According to PBEsol+SOC, ordered SrMg0.5Zn0.5 [P4/mmm] has an E_f of -0.10 eV/atom.
At the r2SCAN+rVV10 level, Pb3CdSSe3 [Imm2] (ε_biax = -1% in the (001) plane) shows a strain-induced change in total energy of 2.442 meV atom⁻¹ and a mean in-plane normal stress in the tension-positive convention of -1.484 GPa.
According to B3PW91, AgZnVO4 [I-4] has a calculated band gap of 3.85 eV.
According to DFT-r2SCAN, Zr4AlC2As [P-6m2] has a V/N of 17.0 Å³/atom.
According to PET-OMat-S (machine-learned potential), LaPt2In2B [P4/mmm] has an elastic constant C44 of 31.34 GPa, a ν_VRH of 0.345, a polycrystalline longitudinal elastic wave velocity vl of 3.838 km/s, a speed of sound (shear waves, polycrystal) of 1.866 km/s and an elastic-constant Debye temperature TD of 229.7 K.
When unstrained Mn3Si (Fm-3m) is measured, the volume is 11.67 Å³/atom (diffraction). According to DFT-HSE06, Heusler-type Mn3Si (-3.6% uniaxial deformation along [001]) (remark: doubtful) has a V/N of 10.8 Å³/atom.
According to MACE-MPA-0 (machine-learned potential), Zn4N [Pm-3m] has a max. Γ phonon freq. (computed cell) of 357.9 cm-1.
At the BEEF-vdW level, TiRu2RhAl2 [Cmmm] shows a V/N of 14.0 Å³/atom.
According to rev-vdW-DF2, Zr2CSi [Pmn21] has a density of states within about 0.2 eV of the Fermi energy of 0.331 states/eV per atom.
At the PET-MAD-S 1.6 (machine-learned potential) level, BaLa2Se3 [P-3m1] shows a lowest zone-center optical phonon frequency (negative if imaginary) of 70.88 cm-1.
At the DFT-HSE06 level, CsRb2LuI6 [R3] shows a calculated band gap of 4.94 eV.
As measured, ZnGeAs2 (chalcopyrite, I-42d) at ambient pressure has a band gap of 1.16 eV. According to DFT-HSE06, chalcopyrite ZnGeAs2 (under an applied pressure of 2 GPa) has a calculated smallest direct gap of 1.184 eV.
According to rev-vdW-DF2, HfSn2S4Se2 [P-3m1] has an E_f of -0.84 eV/atom.
At the r2SCAN+rVV10 level, SrLaPd2Sb2 [P-3m1] shows an E_f of -1.15 eV/atom.
According to DFT-PBEsol, LiBa2AgP2 [P-6m2] has a bulk modulus B0 of 51 GPa.
According to DFT-r2SCAN, ordered Ga0.5Al0.5P [P-4m2] (ε_biax = -1.6% in the (110) plane) has an a-axis lattice constant of 3.862 angstrom, a length of lattice vector c of 10.73 angstrom, a ρ of 3.293 g/cm³, a ⟨dNN⟩ of 2.350 angstrom, a minimum distance from Ga to its nearest neighbors of 2.348 angstrom and a first-shell Ga bond distance (max.) of 2.353 angstrom.
At the rev-vdW-DF2 level, ordered Ba0.5Sr0.5Cd2N2 [C2/m] shows an E_f of -0.10 eV/atom.
According to DFT-PBEsol, ordered Rb0.5K0.5Se3 [C2/m] has a V/N of 30.0 Å³/atom.
At the DFT-PBEsol level, Rb2SrCd2S4 [C2/m] (+2% biaxial strain in the (001) plane) (remark: without LO-TO splitting) shows a top zone-centre optical mode of 287 cm-1.
At the r2SCAN+rVV10 level, Cd7S2Se3Te2 [R3m] shows a hole conductivity effective mass (directional harmonic mean) of 0.267 mₑ.
Measurements on La2O3 (P-3m1) at ambient pressure find a static permittivity of 30 (approximate). According to DFT-r2SCAN, La2O3 [P-3m1] (under an applied pressure of 8 GPa) has a static εr of 20.9.
According to PET-OMat-S (machine-learned potential), ZrSc7As4 [I-42m] (remark: without LO-TO splitting) has a top zone-centre optical mode of 301 cm-1.
At the PET-OMat-S (machine-learned potential) level, ordered Ge0.5Si0.5S2 [I-4] (remark: without LO-TO splitting) shows a top zone-centre optical mode of 508 cm-1.
At the DFT-r2SCAN level, ordered Ba0.5Sr0.5AlGaO4 [P-3] (ε_biax = +1% in the (0001) plane) shows a V/N of 14.2 Å³/atom.